Computed values

PBEsol gives CdZnSSe (space group R3m) (remark: without LO-TO splitting) a top zone-centre optical mode of 277 cm-1. PBEsol gives delafossite copper indium oxide a density of 6.435 g/cm³, an average nearest-neighbour interatomic distance of 1.912 angstrom, a lattice parameter along the a axis of 3.300 angstrom, a c of 17.27 angstrom and a mean In-site bond distance (CN = 6) of 2.178 angstrom. When it is measured, a = 3.292, c = 17.388 Å (delafossite). PBEsol predicts that beryllium (space group P63/mmc) (remark: without LO-TO splitting) has a top zone-centre optical mode of 705 cm-1. SCAN predicts that ordered CaTe0.25S0.75 (space group Pm-3m) has a hole effective mass (harmonic mean over directions) of 0.433 m₀, a G_Hill of 40.39 GPa, a Young's modulus (Voigt–Reuss–Hill average) of 96.59 GPa, a highest zone-center phonon frequency of the computed cell of 282.7 cm-1, an excess enthalpy over a mechanical mixture of Fm-3m CaS and Fm-3m CaTe of 102.0 meV atom⁻¹ and an isotropic Poisson ratio (VRH) of 0.196. PBEsol predicts that ordered Cs0.25Rb0.75Br (space group Pm-3m) has a formation enthalpy of -1.9 eV atom⁻¹. revPBE predicts that Zr3Sc (space group Pm-3m) has a formation enthalpy of 0.0 eV atom⁻¹. PBE gives ordered Ba0.5Sr0.5Cl2 (space group P4/mmm) a hole effective mass (harmonic mean over directions) of 1.196 m₀ and an excess enthalpy over a mechanical mixture of Fm-3m SrCl2 and Fm-3m BaCl2 of 7.947 meV atom⁻¹. HSE06@PBE gives ordered Ge0.25Si0.75 (space group P3m1) (biaxial ε_∥ = -2%, (0001) plane) a computed minimum direct band gap of 1.640 eV. PBEsol predicts that B2 RhY (space group Pm-3m) has a bulk modulus of 121 GPa. AM05 predicts that TiSe2 (space group Pbcn) has a computed band gap of 0.0 eV. In the lab, TiSe2 (P-3m1) shows a band gap of 0.07 eV. r²SCAN gives defect chalcopyrite cadmium aluminum selenide (remark: doubtful) a hole effective mass (harmonic mean over directions) of 0.474 m₀. MS2 predicts that antifluorite lithium sulphide has a V/N of 15 Å³ per atom. As measured, it has a volume of 15.62 Å³/atom (diffraction). r²SCAN gives HfTaC2 (space group P4/nmm) (remark: without LO-TO splitting) a top zone-centre optical mode of 618 cm-1. AM05 predicts that chromium metal (space group Im-3m) (remark: doubtful) has a V/N of 11 Å³ per atom. In experiments on it, the volume is 11.99 Å³/atom (diffraction). PBEsol predicts that Cs2HgO2 (space group I4/mmm) has a V/N of 28 Å³ per atom. Experimentally, it has a volume of 27.46 Å³/atom (diffraction). PBEsol gives B3 beryllium sulphide a V/N of 14 Å³ per atom. SCAN gives hexagonal InGaO3 (space group P63/mmc) a computed minimum direct band gap of 2.315 eV. Measurements on InGaO3 (β-Ga2O3 type, C2/m) find a band gap of 3.3 eV (approximate). TPSS gives MgBe2N2 (space group P-3m1) a V/N of 8 Å³ per atom. Measurements on it find a volume of 7.70 Å³/atom (diffraction). PBEsol predicts that rock-salt cadmium telluride has an aggregate shear-wave velocity V_S of 1.743 km s⁻¹ and a Debye temperature Θ_D from the average sound velocity of 193.6 K. Experiment gives CdTe (F-43m) a Debye temperature of 160.8 K (from elastic constants, limit T to 0 K). Experiment gives CdTe (zincblende, F-43m) a transverse speed of sound of 1.7 km/s (300 K). PBEsol gives WNbC (space group R3m) a bulk modulus of 274 GPa. PBE0@PBE gives hexagonal sodium antimonide a computed minimum direct band gap of 1.600 eV. When it is measured, the band gap is 1.1 eV (hexagonal, n-type photocathode). LDA predicts that Hg2SSe (space group P3m1) has a bulk modulus of 61 GPa. r²SCAN gives C40 CrSi2 (space group P6222) a computed minimum direct band gap of 0.788 eV. Experiment gives it a smallest direct gap of 0.67 eV (optical absorption). r²SCAN gives B20 PtAl a D(E) averaged from about 0.2 eV below to about 0.2 eV above E_F of 0.157 states/eV per atom.